Calculated properties

orthorhombic N5Ta3 by r²SCAN -> volume 12.8 Å³ per atom [measured: volume 12.73 Å³/atom (diffraction)]